Computed values

| formula | space group | experiment | theory | remark | result |
|---|---|---|---|---|---|
| Cs₂SrTa₂O₇ | I4/mmm | - | r2SCAN | - | ΔEf -2.96 eV/atom |
| FeOCl-type zirconium nitride chloride | - | - | rev-vdW-DF2 | - | exfoliation energy normalised by in-plane area 12.3 meV Å⁻²; depth of the highest occupied state below the vacuum level in an isolated layer 6.68 eV; net sheet magnetisation of a free-standing layer 0 μB per nm²; calculated offset of the lowest direct gap above the band gap Eg in a free-standing single layer 0.00 eV; calculated band gap increase from bulk to freestanding monolayer 0.02 eV |
| BaAg₂GeS₄ | I4̄2m | volume 23.36 Å³/atom (diffraction) | r2SCAN+rVV10 | - | volume per atom 23.2 Å³/atom |
| Mn₂PdH₂ | I4/mmm | - | r2SCAN | - | volume per atom 9.6 Å³/atom |
| Cr₃Ir₄O₁₄ | P4₂/mnm | - | a learned potential, quasi-harmonic to first order, on a structure that the potential relaxed and DFT didn't | - | direction-averaged linear CTE at 300 K (MLIP) 3.8 ppm/°C; mean αL (ML potential, 300–1000 K) 5.4 ppm/°C; thermodynamic Grüneisen parameter at 300 K computed with a machine-learned interatomic potential 1.02; αV KT (300 K, ML potential) 2.91 MPa/K; αa(300 K) from a machine-learned interatomic potential 4.5 ppm/°C; coefficient of thermal expansion in the b direction at 300 K calculated with a machine learning interatomic potential 4.5 ppm/°C |
| Sr₃PbH₂ | Cmcm | - | r2SCANh | - | calculated bandgap energy 0.74 eV |
| RbYbLuF₆ | I4mm | - | the free ion's multiplets | - | effective magnetic moment of the free f ion at 300 K 0.00 Bohr magnetons |
| ordered Ba₀.₅Ca₀.₅ | Fd3̄m | - | r2SCAN | - | volume per atom 52.0 Å³/atom |
| TiIr | P4/mmm | volume 14.74 Å³/atom (diffraction) | PBE | - | volume per atom 15.1 Å³/atom |
| Cs₂NaMnF₆ | I4/mmm | - | r2SCAN+U | - | bulk modulus 41 GPa |
| Ba₂Cr₃O₄Cl₂ | I4/mmm | - | r2SCAN | the magnetic order is undecided | net spin moment 0.00 μB/atom |
| Cu2ScF7 | I4/mmm | - | r2SCAN | - | calculated bandgap energy 2.13 eV |
| Na₂GeB₃ | R3̄m | - | r2SCAN | - | mass density 2.78 g cm⁻³; energy relative to competing phases 49 meV/atom; cohesive energy Ec 4.20 eV/atom |
| La2YGa4Cl | I4/mcm | - | PBE | - | net spin moment 0.00 μB/atom |
| ordered ZrBr₁.₅Cl₁.₅ | Pmmn | - | r2SCAN+rVV10 | - | volume per atom 28.8 Å³/atom |
| Rb₂CrBr₄ | Cmce | - | r2SCAN+rVV10 fit to orders, Monte Carlo | - | TC (energy-mapping method) 265 K |